Computed values

SCAN run on trigonal Mn8ReW3 in No. 156 finished: volume per atom = 11.8 Å3/atom
rev-vdW-DF2 run on trigonal Pt5SSe8Te in No. 156, +2.25% biaxial strain in the (0001) plane finished: volume per atom = 20.9 Å3/atom
PBEsol run on monoclinic AsGeLa4Se2 in No. 10 finished: volume per atom = 28.3 Å3/atom
r2SCAN+D3(BJ) run on monoclinic I6LiTa in No. 12 finished: volume per atom = 36.4 Å3/atom
PBEsol run on Gd6TaO12 in R-3 finished: volume per atom = 13.8 Å3/atom
r2SCAN run on N-niobia, +1% biaxial strain in the (001) plane finished: volume per atom = 14.4 Å3/atom; vs measured: unstrained Nb2O5 (C2/c): volume = 11.91 Å³/atom (diffraction)
AM05 run on rhombohedral Mg2O6SiZr in No. 146 finished: volume per atom = 10.1 Å3/atom
PET-OMAD-S (machine-learned potential) run on Pd4Tl3 in R-3 finished: volume per atom = 18.1 Å3/atom
r2SCAN run on AgSn2Se3 in Immm, +2% biaxial strain in the (001) plane finished: volume per atom = 24.9 Å3/atom
MACE-MPA-0 (machine-learned potential) run on tetragonal LaOPPt in No. 129 (remark: doubtful: it relaxed to a cell whose proportions differ from the given one's by over 8%) finished: volume per atom = 17.8 Å3/atom
PET-OMat-S (machine-learned potential) run on CoAuCu3In in P3m1 finished: volume per atom = 14.3 Å3/atom
PET-OMAD-S (machine-learned potential) run on L12 Pt3Ag in Pm-3m finished: volume per atom = 15.3 Å3/atom; vs measured: volume = 14.83 Å³/atom (diffraction)
PET-OMAD-S (machine-learned potential) run on monoclinic PtS8Sn2Zr in No. 12 finished: volume per atom = 22.1 Å3/atom
r2SCAN+D3(BJ) run on monoclinic C16H8Br8GaS4Se8 in No. 15 finished: volume per atom = 18.8 Å3/atom; vs measured: volume = 19.03 Å³/atom (293 K, diffraction)
PET-MAD-S 1.6+D3(BJ) (machine-learned potential) run on trigonal HfSe6Zr2 in No. 163, +1% biaxial strain in the (0001) plane finished: volume per atom = 25.6 Å3/atom
r2SCAN run on hexagonal AsCHf2 in No. 194, +1% biaxial strain in the (0001) plane finished: volume per atom = 16.1 Å3/atom
MACE-MPA-0 (machine-learned potential) run on MgZrCoRh in P-42m finished: volume per atom = 15.8 Å3/atom
rVV10 run on C4H8N10O8 in P-1, -3% biaxial strain in the (001) plane finished: volume per atom = 9.5 Å3/atom; vs measured: unstrained C4H8N10O8 (P-1): volume = 9.79 Å³/atom (296 K, diffraction)
r2SCAN+rVV10 run on monoclinic SeTe7W4 in No. 6, +2.4% uniaxial strain along [100] finished: volume per atom = 25.6 Å3/atom
PET-OMAD-S (machine-learned potential) run on Ba2GeSe4 in P21/m finished: volume per atom = 30.1 Å3/atom; vs measured: volume = 30.72 Å³/atom (diffraction)
PBEsol run on rhombohedral Cu2Pt3 in No. 166, at 5 GPa finished: volume per atom = 13.5 Å3/atom
PET-OMAD-S (machine-learned potential) run on monoclinic InSeTl in No. 12, +0.5% biaxial strain in the (001) plane finished: volume per atom = 28.7 Å3/atom
HSE03 run on monoclinic niobium diphosphide in No. 12, +1% biaxial strain in the (001) plane (remark: doubtful: the cell isn't fully relaxed) finished: volume per atom = 16.0 Å3/atom
HSE06+D3 run on triclinic C12H24N2S2 in No. 2 finished: volume per atom = 8.9 Å3/atom